Computed values

TaRhAl2 (P4/mmm, #123) | PBEsol | frequency of the lowest Γ-point optical mode (negative values denote imaginary frequencies): 102.1 cm^-1 | phonon-limited basal-plane resistivity at 300 K: 15.07 micro-ohm cm | phonon-induced electrical resistivity in the c direction at 300 K: 27.75 micro-ohm cm | λ_ep: 0.429 | electronic mean free path ℓ at 300 K: 6.830 nm
wurtzite zinc selenide | r2SCAN | volume per atom: 22.6 A^3/atom [experimental value: volume = 22.39 Å³/atom (diffraction)]
AgCu2In (P-6m2) | rev-vdW-DF2 | formation energy from the elements: 0.20 eV per atom
Ga3AlP4 (P3m1, #156) | PET-OMAD-S (machine-learned potential) | volume per atom: 20.2 A^3/atom
Mo2NbCN2 (P3m1, #156) | PET-OMat-S (machine-learned potential) | polycrystalline shear modulus in the Voigt-Reuss-Hill approximation: 189.4 GPa | Young's modulus (Voigt–Reuss–Hill average): 477.0 GPa | elastic stiffness constant C11: 570.3 GPa | elastic stiffness constant C12: 193.9 GPa | elastic stiffness constant C13: 182.9 GPa | elastic stiffness constant C33: 719.7 GPa
magnesium phosphide (P-3m1, #164) | PBEsol (remark: without LO-TO splitting) | highest Γ-point phonon frequency: 339 cm^-1
molybdenum | PBEsol | a: 3.129 Å | mass per unit volume: 10.40 g cm⁻³ | average nearest-neighbor distance: 2.710 Å | shortest Mo–X distance (X in the first shell): 2.710 Å | longest Mo–X distance (X = first-shell neighbor): 2.710 Å [experimental value: a = 3.15 Å (bcc, 298 K), density = 10.2 g/cm³ (bc cubic, 293 K)]
CsCl-type TiRu | r2SCAN | λ_ep: 0.128 | electronic mean free path ℓ at 300 K: 37.05 nm
zinc blende cadmium sulfide (F-43m, #216), (111) plane strained biaxially by +2% | Stillinger-Weber (force field) | volume per atom: 25.6 A^3/atom [experimental value: unstrained CdS (F-43m): volume = 24.81 Å³/atom (diffraction)]
MgHgS2 (P-4m2, #115), (001) plane strained biaxially by +2% | PBEsol | a: 4.195 Å | c-axis lattice parameter: 5.470 Å | mass per unit volume: 4.985 g cm⁻³ | average nearest-neighbor distance: 2.481 Å | shortest Hg–X distance (X in the first shell): 2.554 Å | longest Hg–X distance (X = first-shell neighbor): 2.554 Å
Mg8SnGe3 (Pm-3m, #221) | PW91 (remark: doubtful: it includes the strain energy of another functional's geometry) | mixing energy relative to Mg2Ge and Mg2Sn in the Fm-3m structure: 12.00 meV atom⁻¹
CaCd2P2 (P-3m1, #164) | PBEsol+D3(BJ) | effective mass of electrons: 0.11 mₑ
RhNiAg2 (P4/mmm) | r2SCAN (remark: doubtful: it includes the strain energy of another functional's geometry) | formation energy from the elements: 0.33 eV per atom
γ-titanium aluminide (P4/mmm, #123), (001) plane strained biaxially by -3% | PET-OMAD-S (machine-learned potential) | volume per atom: 15.3 A^3/atom
InAl2N3 (P-3m1) | GLLB-SC | calculated band gap E_g: 4.18 eV
Cu2O (Pn-3m), +1.5% uniaxial strain along [001] | HSE03 | calculated minimum direct band gap: 1.802 eV [experimental value: unstrained Cu2O (cubic, Pn-3m): band gap = 2.17 eV (298 K)]
NaCl-type potassium iodide | PBEsol | mass per unit volume: 3.237 g cm⁻³ | average nearest-neighbor distance: 3.492 Å | a: 6.984 Å | K-site bond length averaged over the 6 nearest neighbours: 3.492 Å [experimental value: density = 3.13 g/cm³ (cubic, specific gravity), a = 7.052 Å (NaCl structure, x-ray diffraction)]
Al (Fm-3m), +1.5% biaxial strain in the (001) plane | EAM (force field) | strain energy per atom: 2.520 meV atom⁻¹ | mean in-plane stress σ_∥ (positive = tensile): 1.618 GPa
HfZrCO (P3m1, #156) | PBEsol | θ_D from the mean sound velocity: 513.2 K
YNi2Si2 (I4/mmm, #139) | LDA | average DOS within approximately ±0.2 eV of the Fermi level: 0.598 states/eV per atom
rock salt hafnium carbide (Fm-3m, #225), at 4 GPa | r2SCAN | average DOS within approximately ±0.2 eV of the Fermi level: 0.120 states/eV per atom
WSiC2 (P3m1, #156) | PBEsol | θ_D from the mean sound velocity: 531.5 K
MgHg2Te3 (I-4m2, #119) | PBE+D3 | formation energy from the elements: -0.33 eV per atom
HfMoCN (P3m1, #156) | r2SCAN | formation energy from the elements: -0.70 eV per atom